DFT results

Within optB88-vdW, ZrHfO4 in #14 (uniaxial [001] strain of -2.25%, laterally clamped) is found to have a calculated band gap of 3.7 eV. Ti2SiGe in #12 ((010) in-plane biaxial strain of -3.6%, no out-of-plane cell relaxation) was studied in PBEsol, where its calculated band gap equals 0.0 eV. Within r2SCAN, HfZrNbN3 in I4mm (+2% biaxial strain in the (110) plane) is found to have a calculated band gap of 0.0 eV. Within HSE06, zinc-blende AlP in #216 is found to have a calculated band gap of 2.4 eV. Experimentally, AlP (F-43m) has a band gap of 2.5 eV (4 K, excitonic edge of the indirect gap). Within r2SCAN, AgCoO2 in #166 is found to have a calculated band gap of 1.1 eV. Ga5AlAs6 in #146 was studied in PBE0@PBE, where its calculated band gap equals 1.7 eV. Li3ScF2Cl4 in #139 was studied in PBE0, where its calculated band gap equals 6.5 eV. InGa5P6 in #156 was studied in PBE0@PBE, where its calculated band gap equals 2.4 eV. Within HSE06@PBE, trigonal Se in #154 (-2% [0001] uniaxial strain) is found to have a calculated band gap of 1.2 eV. In the lab, unstrained Se (P3121) shows a band gap of 1.8 eV (0 K). Within GLLB-SC, rutile SnO2 in #136 is found to have a calculated band gap of 3.0 eV. In experiments on SnO2 (P42/mnm), the band gap is 3.5 eV (n-type electrode). Within HSE06+D4, 8H-SiC (-1.5% [0001] uniaxial strain) is found to have a calculated band gap of 2.6 eV. As measured, unstrained SiC (8H, P63mc) has a band gap of 2.86 eV (indirect, exciton gap). Within PBEsol, Hg2Cd2SeTe3 in #47 is found to have a calculated band gap of 0.0 eV. Within HSEsol, GeSiS4 in #115 is found to have a calculated band gap of 2.4 eV. Na2PtC2 in P-3m1 was studied in PBEsol, where its calculated band gap equals 0.2 eV. ScAl3O6 in #146 (+2.4% [0001] uniaxial strain) was studied in HSE03, where its calculated band gap equals 7.0 eV. Within LDA, eta2-AlCu in #12 (+3% [001] uniaxial strain) is found to have a calculated band gap of 0.0 eV. In experiments on unstrained AlCu (C2/m), the band gap is 0 eV (metallic, no gap).